Calculated properties

Calculations on TaSi5C6 (P3m1) with r2SCAN+rVV10 yield a volume of 10.9 Å³/atom.
Calculations on ordered AlIn<sub>0.5</sub>Ga<sub>0.5</sub>O<sub>3</sub> (R3) with AM05 (remark: doubtful) yield a hole mass (harmonic mean over directions) of 1.890 m_e.
With PBE0@PBE, we obtain for ordered W<sub>0.25</sub>Mo<sub>0.75</sub>Te<sub>2</sub> (Pmm2) (+2% biaxial strain parallel to (010)) a calculated band gap of 1.71 eV.
Calculations on Ga<sub>2</sub>NAs (P-4m2) (+0.75% shear, axes [001] and [110]) with SCAN yield a calculated band gap of 0.00 eV.
With DFT-PBEsol, we obtain for MgZn<sub>5</sub>Se<sub>3</sub>Te<sub>3</sub> (P3m1) (+3.38% shear, axes [11-20] and [0001]) an electron effective mass of 0.12 m_e.
Calculations on CdZnGe2O6 (R3) (on the lattice of CdZnSn2O6) with HSE06@PBE yield a calculated smallest direct gap of 2.504 eV.
With WC, we obtain for a 2D sheet of Hf<sub>2</sub>SnS<sub>5</sub>Se (remark: doubtful) an ionization potential of 6.32 eV.
Calculations on ordered TiS<sub>1.75</sub>Se<sub>0.25</sub> (R3m) with PET-OMAD-S (machine-learned potential) yield a volume of 18.8 Å³/atom.
Calculations on ordered GaP<sub>0.2</sub>As<sub>0.8</sub> (R3m) with PET-OMat-S (machine-learned potential) yield a volume of 23.2 Å³/atom.
With PET-OMat-S (machine-learned potential), we obtain for IrPtCoAl<sub>3</sub> (P4mm) a volume of 13.4 Å³/atom.
In experiments on Te (P3121), the volume is 33.77 Å³/atom (diffraction). With MACE-MPA-0 (machine-learned potential), we obtain for trigonal Te (P3<sub>1</sub>21) (remark: doubtful: it relaxed to a cell whose proportions differ from the given one's by over 8%) a volume of 32.6 Å³/atom.
Calculations on a 2D sheet of BiSbTe<sub>3</sub> (biaxially strained in plane by +3%) with DFT (LDA) yield an ionization potential of 5.45 eV.
Calculations on La<sub>3</sub>Pb (Pm-3m) with PET-MAD-S 1.6 (machine-learned potential) yield a bulk modulus of 44 GPa.
As measured, WS2 (P63/mmc) has a volume of 17.68 Å³/atom (diffraction). Calculations on 2H-WS<sub>2</sub> (P6<sub>3</sub>/mmc) with rVV10 yield a volume of 18.6 Å³/atom.
Calculations on BiScO<sub>3</sub> (Pm-3m) (at 5 GPa) with DFT-PBEsol yield a calculated smallest direct gap of 1.048 eV.
Calculations on MnFe2Co (C2/m) (-3.6% uniaxial strain along [100], other dimensions held) with DFT-PBE yield a calculated band gap of 0.00 eV.
Calculations on B2 RuTa (Pm-3m) with DFT-PBEsol yield a density of states within about 0.2 eV of the Fermi level of 1.486 states/eV per atom and a mean Fermi velocity of 3.497 10⁵ m/s.
With DFT-PBEsol, we obtain for TiCrN (P3m1) an elastic constant C33 of 453.2 GPa, an elastic constant C44 of 90.58 GPa, a Drude plasma energy (mean over directions) of 3.916 eV, a Drude plasma energy (in the basal plane) of 3.877 eV, a Drude plasma energy (along c) of 3.994 eV and a resistivity times mean free path, ρλ (mean over directions) of 12.61 10⁻¹⁶ Ω m².
With DFT-PBE, we obtain for Dion–Jacobson layered perovskite CsLaNb<sub>2</sub>O<sub>7</sub> (-1% [100] uniaxial strain) a hole mass (harmonic mean over directions) of 1.524 m_e, an energy relative to the unstrained cell of 1.094 meV/atom and a uniaxial stress, positive in tension of -2.000 GPa.
Calculations on orthorhombic CaLaAuSi3 (Amm2) ((001) in-plane biaxial strain of -1.5%) with DFT-r2SCAN (remark: doubtful) yield a density of states within about 0.4 eV of the Fermi level of 0.370 states/eV per atom and an energy relative to the unstrained cell of 4.842 meV/atom.
Measurements on PbHfO3 (perovskite, Pbam) find a band gap of 3.4 eV (optical measurement). Calculations on PbHfO3 (P4mm) with GLLB-SC yield a calculated smallest direct gap of 4.664 eV.
With DFT-PBEsol, we obtain for Na<sub>2</sub>TaNO<sub>6</sub> (R32) a density of 3.881 g/cm³, a mean distance to the nearest neighbour of 1.679 Å, a lattice constant a of 5.601 Å, a lattice constant c of 15.92 Å and a mean distance from the Ta site to its 3 nearest neighbours of 1.806 Å.
With DFT-PBEsol, we obtain for KScZr2O6 (Amm2) an electron effective mass of 1.47 m_e.
With DFT-PBEsol, we obtain for a 2D sheet of PdPtAsI (biaxially strained in plane by +1%) (remark: doubtful) a work function of 4.88 eV.